Simulation summary

Q: What does SCAN give for rhombohedral K3NaCuCl6 [R-3m]?
A: The electronic DOS in a window of about ±0.4 eV centered on the Fermi energy is 0.236 states/eV per atom and the maximum local spin moment is 0.564 Bohr magnetons.

Q: What does DFT-PBE give for Fe4Co3Pd [Im-3m]?
A: The electronic DOS in a window of about ±0.4 eV centered on the Fermi energy is 0.927 states/eV per atom, the DOS spin polarization near EF is -62.53 % and the maximum local spin moment is 2.774 Bohr magnetons.

Q: What does DFT-PBEsol give for TiMoN2 [P63/mmc]?
A: The electronic DOS in a window of about ±0.4 eV centered on the Fermi energy is 0.541 states/eV per atom.

Q: What does DFT-PBE give for hexagonal ScFeGe [P-62m] (magnetic moments reversed on every other (0001) plane)?
A: The electronic DOS in a window of about ±0.4 eV centered on the Fermi energy is 0.814 states/eV per atom, the maximum local spin moment is 2.116 Bohr magnetons and the total energy with respect to the ferromagnetically initialised solution is -25.88 meV per Fe atom.
When ScFeGe (hexagonal Fe2P-type, P-62m) is measured, the ordered moment is 0.53 μB (single crystal, for Fe, 4 K, single-crystal neutron diffraction).

Task: estimate the DFT (LDA) result for trigonal NbMo3S7Se [P3m1] (under 2 GPa).
Answer: electronic DOS in a window of about ±0.4 eV centered on the Fermi energy 0.198 states/eV per atom

Task: estimate the DFT (LDA) result for hexagonal Hf3Ti2Si3 [P63/mcm].
Answer: electronic DOS in a window of about ±0.4 eV centered on the Fermi energy 0.555 states/eV per atom

Q: What does vdW-DF2 give for trigonal GaAl2Sb3 [P-3m1]?
A: The electronic DOS in a window of about ±0.4 eV centered on the Fermi energy is 0.605 states/eV per atom.

Task: estimate the DFT (LDA) result for orthorhombic Nb2MoReS8 [Pmm2] (under uniaxial strain of -1.6% in the [100] direction).
Answer: electronic DOS in a window of about ±0.4 eV centered on the Fermi energy 0.250 states/eV per atom

Task: estimate the AM05 result for hexagonal ordered W0.25Mo0.75N [P63mc].
Answer: electronic DOS in a window of about ±0.4 eV centered on the Fermi energy 0.394 states/eV per atom

Q: What does DFT-PBE give for trigonal PbGe11 [P3m1]?
A: The electronic DOS in a window of about ±0.4 eV centered on the Fermi energy is 0.126 states/eV per atom.

Q: What does DFT (LDA) give for monoclinic Mg6CoNi2 [P2]?
A: The electronic DOS in a window of about ±0.4 eV centered on the Fermi energy is 0.696 states/eV per atom and the maximum local spin moment is 0.001 Bohr magnetons.

Q: What does DFT-PBEsol give for orthorhombic Y2In3BN6 [Pmm2] (under 4 GPa)?
A: The electronic DOS in a window of about ±0.4 eV centered on the Fermi energy is 0.138 states/eV per atom.